{"compound": "TiMo", "space_group": "Pm3̄m, #221", "method": "r2SCAN+rVV10", "mean atomic volume [Å³ per atom]": 15.6}
{"compound": "Bi₃O₂S₃", "space_group": "I4/mmm, #139", "experiment": "volume = 20.31 Å³/atom (diffraction)", "method": "r²SCAN", "mean atomic volume [Å³ per atom]": 20.9}
{"compound": "Zr₃Al₂N", "space_group": "P4₁32, #213", "method": "r²SCAN", "mean atomic volume [Å³ per atom]": 16.8}
{"compound": "Sc7Cl12", "space_group": "R3", "method": "r²SCAN", "mean atomic volume [Å³ per atom]": 23.0}
{"compound": "zinc-blende InP", "space_group": "F-43m", "experiment": "volume = 25.41 Å³/atom (diffraction)", "method": "r²SCAN", "mean atomic volume [Å³ per atom]": 25.8}
{"compound": "NiTiWO₆", "space_group": "P4₂nm, #102", "method": "r2SCAN+U", "mean atomic volume [Å³ per atom]": 10.7}
{"compound": "LaInS₃", "space_group": "Pnma, #62", "method": "r²SCAN", "mean atomic volume [Å³ per atom]": 22.2}
{"compound": "ZrRhGe", "space_group": "Pnma, #62", "method": "r²SCAN", "mean atomic volume [Å³ per atom]": 16.7}
{"compound": "V₃MoO₆", "space_group": "R3, #146", "method": "r2SCANh", "mean atomic volume [Å³ per atom]": 10.4}
{"compound": "KCa₃Pd₈", "space_group": "R3m, #160", "method": "r²SCAN", "mean atomic volume [Å³ per atom]": 19.0}
{"compound": "RuMo₂Se₄", "space_group": "P1̄, #2", "method": "r2SCAN+rVV10", "mean atomic volume [Å³ per atom]": 21.2}
{"compound": "Mn2TiO4", "space_group": "P4322", "experiment": "volume = 11.64 Å³/atom (diffraction)", "method": "r²SCAN", "mean atomic volume [Å³ per atom]": 11.4}
{"compound": "Cu₂HgSiTe₂Se₂", "space_group": "Fmm2, #42", "method": "r2SCAN+rVV10", "mean atomic volume [Å³ per atom]": 24.9}
{"compound": "Li₃MgZn", "space_group": "R3m, #160", "method": "r²SCAN", "mean atomic volume [Å³ per atom]": 17.2}
{"compound": "Y₄Co₃Ga₁₆", "space_group": "P4/mmm, #123", "method": "r²SCAN", "mean atomic volume [Å³ per atom]": 17.1}
{"compound": "Rb₃Au₃Sb₂", "space_group": "R3̄m, #166", "experiment": "volume = 32.49 Å³/atom (diffraction)", "method": "r²SCAN", "mean atomic volume [Å³ per atom]": 33.7}